DFT results

At the r²SCAN level, pseudobrookite-type MgTi2O5 shows a ΔH_f of -3.27 eV per atom. Experimentally, it has a formation enthalpy of -2509 kJ/mol, or -3.251 eV/atom (298 K, NIST-JANAF thermochemical tables).
According to r²SCAN, Pd2PbSb (space group P-6m2) has a ΔH_f of -0.37 eV per atom.
At the r²SCAN+rVV10 level, CsBaP (space group P4/nmm) shows a ΔH_f of -0.88 eV per atom.
At the PBEsol level, Ba2HfSnO6 (space group Fm-3m) shows a ΔH_f of -2.88 eV per atom.
At the r²SCAN level, Hg3V2O8 (space group P21/c) shows a ΔH_f of -1.55 eV per atom.
At the r²SCAN level, Y2Pd3Ge4 (space group Cmcm) (no spin) shows a ΔH_f of -0.78 eV per atom.
At the r²SCAN level, NaLi2CdTl2 (space group P4/mmm) shows a ΔH_f of -0.21 eV per atom.
According to r²SCAN, GeS (space group R3m) has a ΔH_f of -0.20 eV per atom. When GeS (orthorhombic, Pnma) is measured, the formation enthalpy is -69 kJ/mol, or -0.358 eV/atom.
At the r²SCAN+rVV10 level, BaGe2S5 (space group Fd-3m) shows a ΔH_f of -1.00 eV per atom.
At the r²SCAN level, LuAgSe2 (space group P-421m) shows a ΔH_f of -1.35 eV per atom.
At the r²SCAN level, KAg2VO4 (space group I-42m) shows a ΔH_f of -1.64 eV per atom.
According to r²SCAN, cubic perovskite CsCdBr3 (space group Pm-3m) has a ΔH_f of -1.48 eV per atom. As measured, CsCdBr3 (P63/mmc) has a formation enthalpy of -743 kJ/mol (powder, 298.1 K, solution calorimetry).
At the r²SCAN level, RbYCdSe3 (space group Cmcm) shows a ΔH_f of -1.59 eV per atom.
According to r²SCAN, AgBiSnS3 (space group Cmc21) has a ΔH_f of -0.32 eV per atom.
At the r²SCAN level, Ca4MgSi2N6 (space group C2/m) shows a ΔH_f of -1.33 eV per atom.
At the r²SCAN+rVV10 level, SrLaCrS4 (space group I4mm) shows a ΔH_f of -1.93 eV per atom.
At the r²SCAN level, LiTe3 (space group R-3m) (no spin) shows a ΔH_f of -0.20 eV per atom.
At the PBE level, V2RuIr (space group I4/mmm) shows a ΔH_f of -0.33 eV per atom.
According to r²SCAN+rVV10, K2TlTe6 (space group I4/mmm) has a ΔH_f of -0.49 eV per atom.
According to r²SCAN, MgNi2As2 (space group I4/mmm) has a ΔH_f of -0.30 eV per atom.
At the r²SCAN level, KBaAlF6 (space group P3m1) shows a ΔH_f of -3.87 eV per atom.
At the r²SCAN level, LiMg2Au (space group P63/mmc) shows a ΔH_f of -0.40 eV per atom.
At the r²SCAN+rVV10 level, SbBr3 (space group R-3) shows a ΔH_f of -0.65 eV per atom. Experiment gives SbBr3 (phase not stated) a formation enthalpy of -260 kJ/mol (298 K).
At the r²SCAN level, K3TeO4F (space group P-43m) shows a ΔH_f of -1.81 eV per atom.